First-principles data

With r2SCAN meta-GGA, we obtain for monoclinic Cr2Li5H13 in C2/m a density of 1.60 g/cm³, an energy above competing phases of 39 meV/atom and a cohesive energy of 2.50 eV/atom.
With r2SCAN meta-GGA, we obtain for tetragonal Al3Ru2Re3V2 in P4/mmm a bulk modulus of 253 GPa.
Calculations on K5AuSb2 in R-3m with HSE06 hybrid DFT yield a calculated band gap of 1.5 eV.
With r²SCAN+rVV10, we obtain for tetragonal zinc diarsenide (ZnAs2) in I4_122 a calculated least direct gap of 1.15 eV. As measured, ZnAs2 (P21/c) has a band gap of 0.92 eV.
Calculations on CaFeVO5 in P212121 with r2SCAN meta-GGA yield a largest atomic moment of 3.64 μB, a magnetisation of 0.00 T and a lead of parallel spins over the best other order of -136 meV per magnetic atom.
Calculations on trigonal titania (TiO2) in P-31m with r²SCANh yield a calculated band gap of 3.1 eV. As measured, TiO2 (phase not stated) has a band gap of 3.03 eV (0 K, direct).
With r²SCAN+rVV10, we obtain for monoclinic RuLi3O4 in P2/c a net magnetic moment of 0.0 μB per atom.
With r2SCAN meta-GGA, we obtain for tetragonal Y2LaGe6 in P-4m2 a net magnetic moment of 0.0 μB per atom.
With DFT (PBE), we obtain for ScZrCoNi in F-43m a density of 6.60 g/cm³, an energy above competing phases of 39 meV/atom, a cohesive energy of 5.41 eV/atom and a states at Fermi level of 0.88 per eV per atom.
Calculations on fluorite-type lead(IV) oxide with r2SCAN meta-GGA yield a volume of 13 Å³ per atom. As measured, PbO2 (P42/mnm) has a volume of 13.87 Å³/atom (diffraction).
Calculations on monoclinic disulfane (H2S2) in P2_1 with r²SCAN+D4 yield a formation energy of -0.1 eV per atom.
Calculations on Cr2TaO6 in P42/mnm with DFT (PBE) yield a shear modulus of 111 GPa and a Young's modulus of 285 GPa.
Calculations on layered LiRhO2 in R-3m with DFT (PBE) yield a volume of 10 Å³ per atom.
With HSE06 hybrid DFT, we obtain for rhombohedral MgSnB2O6 in R-3 a bulk modulus in HSE06 of 151 GPa, a shear modulus in HSE06 of 89 GPa and a Young's modulus in HSE06 of 223 GPa.
With r2SCAN meta-GGA, we obtain for orthorhombic boron arsenate (BAsO4) in C222_1 a volume of 11 Å³ per atom. Experimentally, BAsO4 (P3121) has a volume of 10.25 Å³/atom (diffraction).
Calculations on FeOF in Pbca with r²SCAN+U yield a largest atomic moment of 3.86 μB, a magnetisation of 0.00 T and a lead of parallel spins over the best other order of -235 meV per magnetic atom. When FeOF (P42/mnm) is measured, the ordered moment is 4.8 μB (for Fe, 4.2 K).
Calculations on tetragonal CaSrBrClF2 in P4mm with r²SCAN+rVV10 yield a net magnetic moment of 0.0 μB per atom.
With r²SCAN+rVV10, we obtain for rhombohedral La2NBr2 in R-3m a net magnetic moment of 0.0 μB per atom.
With r2SCAN meta-GGA, we obtain for hexagonal Ni9Co3Mn2P7 in P-6 (remark: the magnetic order is undecided) a largest atomic moment of 3.91 μB, a magnetisation of 0.25 T and a size of the spin polarisation at Fermi level of 15 %.
Calculations on Li2ZnB2O5 in P1 with HSE06 hybrid DFT yield a formation energy of -2.3 eV per atom.
Calculations on MnRuCl6 in C2 with r²SCAN+rVV10 yield a formation energy of -1.1 eV per atom.
Calculations on monoclinic Mo2LiNS3 in Pm with HSE06 hybrid DFT yield a calculated band gap of 0.9 eV.
Calculations on trigonal Bi2PbMg5 in P-3m1 (compare: mixture) with DFT (PBE) yield a volume in PBE of 28.88 Å³ per atom and a formation energy in PBE of -0.138 eV per atom.
Calculations on rhombohedral sodium gadolinium sulfide (NaGdS2) in R-3m with DFT (PBE) yield a density of 4.31 g/cm³, an energy above competing phases of -123 meV/atom and a cohesive energy of 4.58 eV/atom.